compound	space group	case	lab value	theory	result
GeHCl3	Pnma	-	-	r²SCAN+rVV10	enthalpy of formation -0.87 eV atom⁻¹
YP (yttrium(III) phosphide)	F-43m	-	-	DFT-HSE06	magnetization M 0.00 μB per atom
Y2MgCo4Zn	Pmm2	-	-	DFT-r2SCAN	maximum on-site magnetic moment 1.89 Bohr magnetons; saturation magnetization 0.53 T; abs(P(EF)) 8 %; energy of the lowest non-ferromagnetic order relative to the ferromagnetic state 6 meV per magnetic atom
Sr2CuO2Br2	I4/mmm	-	-	DFT-r2SCAN	calculated density 5.03 g cm⁻³; ΔE vs. competing phases -28 meV per atom; cohesive energy 4.45 eV atom⁻¹
CsCl-type CaTl	Pm-3m	-	volume 28.47 Å³/atom (diffraction)	DFT-PBE	cell volume per atom 29.7 Å^3/atom
GeH2F2	Fmm2	-	-	rev-vdW-DF2	enthalpy of formation -1.21 eV atom⁻¹
Sr2BN2Cl	Pnma	gap: G0W0, wavelength: 589, thickness: 500	-	G₀W₀@r²SCAN	calculated G0W0 band gap used for the scissor correction of the spectrum 4.72 eV
Cr3TiTe6	P-31c	-	-	DFT-r2SCAN	enthalpy of formation -0.57 eV atom⁻¹
CaNiGe	Pnma	-	-	DFT-PBE	enthalpy of formation -0.53 eV atom⁻¹
NH4Cl3	R3m	-	-	rev-vdW-DF2	ΔE vs. competing phases 17 meV per atom
Pb2MnNbO6	P1	-	-	r²SCAN+rVV10	magnetization M 0.00 μB per atom
Pb4BiO4(PO4)	P-1	-	-	HSE06+D3	calculated lowest direct bandgap 3.52 eV; calculated Eg^SOC 3.37 eV; calculated density 8.73 g cm⁻³; ΔE vs. competing phases -5 meV per atom
Mn5O8	R-3m	-	Mn5O8 (C2/m): ordered moment 2.4 μB (for Mn, 9 K, neutron powder diffraction)	r²SCAN+U	maximum on-site magnetic moment 4.26 Bohr magnetons; saturation magnetization 0.68 T; energy of the lowest non-ferromagnetic order relative to the ferromagnetic state -19 meV per magnetic atom
Ta3W2B4C3	P-6m2	-	-	DFT-r2SCAN	cell volume per atom 9.8 Å^3/atom
Li4TiTcO6	C2	-	-	DFT-r2SCAN	maximum on-site magnetic moment 1.67 Bohr magnetons; saturation magnetization 0.00 T; energy of the lowest non-ferromagnetic order relative to the ferromagnetic state -1 meV per magnetic atom
NaCu2Sb2	P4/nmm	-	-	r²SCAN+rVV10	enthalpy of formation -0.11 eV atom⁻¹
Sr2EuPbO	P4/mmm	-	-	r²SCAN+rVV10	calculated density 6.88 g cm⁻³; ΔE vs. competing phases 21 meV per atom; cohesive energy 4.14 eV atom⁻¹; Fermi-level density of states 0.04 per eV per atom
Cs2InAlH6	C2/m	gap: HSE06, wavelength: 589, thickness: 500	-	r²SCAN with independent particles and HSE06's gap, at long wavelengths	independent-particle refractive index in the long-wavelength limit 1.99; independent-particle birefringence Δn in the long-wavelength limit 0.544
CrO2 (chromium(IV) oxide)	I-42d	-	CrO2 (P42/mnm): formation enthalpy -582 kJ/mol (298 K)	DFT-r2SCAN	enthalpy of formation -1.93 eV atom⁻¹
Cs2Cu3V2Se8	C2	-	-	DFT-r2SCAN	enthalpy of formation -0.84 eV atom⁻¹
NaFeSe2	Pna21	-	-	DFT-r2SCAN	cell volume per atom 26.4 Å^3/atom
MnMo2O7	R-3	-	-	r²SCAN+U	enthalpy of formation -1.97 eV atom⁻¹
TlAuCl4	I4/mcm	-	-	r²SCAN+rVV10	magnetization M 0.00 μB per atom
monoclinic MnSb2S4	C2/m	-	MnSb2S4 (Pnma): density 4.512 g/cm³ (single crystal, 295 K, X-ray density, single-crystal X-ray diffraction)	r²SCAN+rVV10	calculated density 4.01 g cm⁻³; ΔE vs. competing phases 69 meV per atom; cohesive energy 3.53 eV atom⁻¹